[HSE06@PBE] InAlO3 in R32, -2.25% (11-20) biaxial strain: theoretical direct band gap = 4.302 eV
[r2SCAN+rVV10] WMoSe2Te2 in P-6m2: m_e* = 0.68 mₑ
[SevenNet-0 (machine-learned potential)] NiBr2, 2D sheet (remark: without LO-TO splitting): highest optical phonon frequency at Γ = 185 cm-1
[PW91] MgZnIn4O8 in F-43m: m_e* = 0.19 mₑ
[PET-OMat-S (machine-learned potential)] ordered NiGe0.125Si0.875 in Pm, uniaxially strained by +1.2% along [001]: V/N = 12.3 Å³/atom
[DFT (PBEsol)] CsCNS in Pnma, applied [010]–[001] shear of +3.6%: lowest zone-center optical phonon frequency (negative if imaginary) = 28.79 cm-1, mean high-frequency relative permittivity = 2.927, long-wavelength index of refraction (isotropic average) = 1.711
[DFT-LDA] Cr3Co3Bi2 in P-6m2: N(E) within ~0.2 eV of E_F = 1.125 states/eV per atom, electron spin polarization in an energy window around E_F = -35.74 %, max. atomic spin moment m_s = 1.028 μB
[GFN1-xTB (tight binding)] Si3GeSn2 in Imm2, uniaxially strained by +0.8% along [001]: V/N = 25.5 Å³/atom
[AM05] CsTlSnF6 in P3m1: theoretical direct band gap = 4.774 eV
[PET-OMat-S+D3(BJ) (machine-learned potential)] LiGaCl4 in C2/m, +3% axial strain along [010] at fixed cross-section: strain-induced change in total energy = 3.761 meV per atom, stress along the uniaxial loading direction (positive for tension) = 1.825 GPa
[DFT-LDA] In4TeSeS2 in P3m1: C44 = 16.05 GPa, ν (Hill average) = 0.280
[PET-OMat-S (machine-learned potential)] RuCu3 in Fm-3m (remark: without LO-TO splitting): highest optical phonon frequency at Γ = 218 cm-1
[PBE+D3(BJ)] ordered In0.5Al0.5Se in Cm, uniaxially strained by -1% along [100]: maximum first-shell bond length around indium = 2.766 Å, average lateral strain = 0.915 %
[GFN1-xTB (tight binding)] Ge2Si in I-4m2: V/N = 23.5 Å³/atom
[HSE06 hybrid DFT] ZrS2, sheet, on the lattice of SnS2: theoretical direct band gap = 2.629 eV
[DFT (PBE)] BiSbSTe2, 2D sheet: theoretical band gap = 0.83 eV
[DFT (PBEsol)] GdAuSn in F-43m, fixed ScAuSn cell: ν (Hill average) = 0.339, longitudinal wave velocity of the polycrystalline aggregate = 4.343 km/s, v_t (polycrystal) = 2.146 km/s, θ_D^el = 255.8 K
[GLLB-SC] ScCu2InO4 in C2/m, -2% (001) biaxial strain: theoretical direct band gap = 3.051 eV
[HSE06@PBE] YAl5N6 in P3m1, +1.5% (11-20) biaxial strain: theoretical direct band gap = 3.920 eV
[GFN1-xTB (tight binding)] InGa2N3 in Cm, -3% biaxial strain in the (001) plane: strain-induced change in total energy = 12.19 meV per atom, mean in-plane normal stress in the tension-positive convention = -4.717 GPa
[DFT (PBE)] SnGeSeTe in R3m: bulk elastic modulus = 32 GPa
[DFT (PBE)] Sr2OTe in R-3m (remark: doubtful): m_e* = 0.29 mₑ
[DFT (PBEsol)] TiRuIrAl in P4mm, +3% uniaxial strain along [001], other dimensions held (remark: without LO-TO splitting): highest optical phonon frequency at Γ = 388 cm-1
[RPBE] CoPtSn4 in P4/mmm: C33 = 156.7 GPa, C44 = 32.10 GPa, ν (Hill average) = 0.325, longitudinal wave velocity of the polycrystalline aggregate = 3.949 km/s, v_t (polycrystal) = 2.012 km/s, θ_D^el = 238.9 K
[PET-OMat-S (machine-learned potential)] ordered Hf0.5Ti0.5N in P4/mmm, -0.5% (100) biaxial strain: strain-induced change in total energy = 0.779 meV per atom, mean in-plane normal stress in the tension-positive convention = -2.354 GPa
[DFT (PBE)] TmNi10Si2 in P4/nmm: length of lattice vector a = 8.135 Å, lattice constant c = 4.656 Å; vs expt.: a = 8.168, c = 4.654 Å (diffraction)
[DFT (PBE)] PdAuPb4 in I422, +2.4% biaxial strain in the (001) plane, other dimensions held: N(E) within ~0.2 eV of E_F = 0.485 states/eV per atom, mean in-plane normal stress in the tension-positive convention = 2.663 GPa
[WC] PtFe in Pm-3m (remark: not the ground state): net spin moment = 1.70 μB per atom; vs expt.: PtFe (L1_0, P4/mmm): saturation moment per atom = 1.7 μB (approximate value, magnetometry)
[MACE-MPA-0 (machine-learned potential)] TiTaRu2 in P4/mmm (remark: without LO-TO splitting): highest optical phonon frequency at Γ = 269 cm-1
[GW (G₀W₀@PBE)] ordered MoS1.75Se0.25 in Pm, -4.5% (001) biaxial strain: theoretical band gap = 1.23 eV
[Stillinger-Weber (force field)] CdZnSe2 in R3m, +3% biaxial strain in the (0001) plane: V/N = 26.0 Å³/atom
[DFT-LDA] SnBr4 in P21/c, 2 GPa: hole effective mass (harmonic mean over directions) = 0.843 mₑ